Simulation summary

## orthorhombic YZrAg2 (space group Amm2)
r²SCAN results
energy of formation: -0.08 eV/atom

## cubic ZrPdCuSn (space group F-43m)
PET-MAD-S 1.6 (machine-learned potential) results
energy of formation: -0.51 eV/atom

## orthorhombic Ta3In (space group Cmmm)
RPA@r2SCAN results
energy of formation: 0.05 eV/atom

## Cu4Zn2Ge2Se5S3 (space group P1)
HSE results
energy of formation: -0.53 eV/atom

## tetragonal TiVCo2Sb2 (space group P-4m2)
GGA-PBEsol results
energy of formation: -0.45 eV/atom

## LaTiBN (space group P4/nmm)
GGA-PBEsol results
energy of formation: -0.83 eV/atom

## LaCuZnGa2 (space group I-4m2)
vdW-DF-cx results
energy of formation: -0.48 eV/atom

## hexagonal Mo4GaGeC2 (space group P-6m2)
PET-OMat-S (machine-learned potential) results
energy of formation: -0.14 eV/atom

## orthorhombic Mg2Cd2SeTe3 (space group Amm2)
MS2 results
remark: doubtful: it includes the strain energy of another functional's geometry
energy of formation: -0.73 eV/atom

## trigonal In2AlNP2 (space group P3m1)
PET-MAD-S 1.6 (machine-learned potential) results
energy of formation: -0.39 eV/atom

## rhombohedral GaAl2B2P5 (space group R3m)
PET-OMat-S (machine-learned potential) results
energy of formation: -0.26 eV/atom

## V2WRh (space group P4/mmm)
OFR2 results
energy of formation: -0.21 eV/atom

## tetragonal Nb3V3Al2 (space group I4mm)
PET-OMat-S (machine-learned potential) results
energy of formation: -0.12 eV/atom

## monoclinic Cd2Si2Bi3Sb (space group C2)
SevenNet-l3i5 (machine-learned potential) results
energy of formation: 0.20 eV/atom

## monoclinic PtAs2 (space group C2/c)
r²SCAN results
energy of formation: -0.44 eV/atom
measured: PtAs2 (Pa-3): formation enthalpy = -175.7 kJ/mol (powder, 298 K, torsion effusion decomposition pressures)

## AgZnInSeS2 (space group P1)
r²SCAN results
energy of formation: -0.68 eV/atom

## rhombohedral B6Si (space group R-3m)
HSE results
energy of formation: 0.04 eV/atom
measured: B6Si (phase not stated): formation enthalpy = -122 kJ/mol

## Y2CoAl3 (space group Cm)
PET-OMat-S (machine-learned potential) results
energy of formation: -0.44 eV/atom

## cubic ZrPdCu4 (space group F-43m)
r²SCAN results
energy of formation: -0.35 eV/atom

## Rb2I2BrCl (space group Cm), 1 + 1 superlattice
MACE-MPA-0 (machine-learned potential) results
energy of formation: -1.41 eV/atom

## orthorhombic BaSr2CaS4 (space group Cmmm)
r2SCAN+D3(BJ)+SOC results
energy of formation: -2.53 eV/atom

## orthorhombic La2Ti4Pd3Rh (space group Amm2)
HSE results
energy of formation: -0.58 eV/atom

## hexagonal Pt2Zn4AlSi (space group P-6m2)
r²SCAN results
energy of formation: -0.48 eV/atom

## tetragonal MgCd2ZnS4 (space group P-42m)
PET-OMAD-S (machine-learned potential) results
energy of formation: -0.87 eV/atom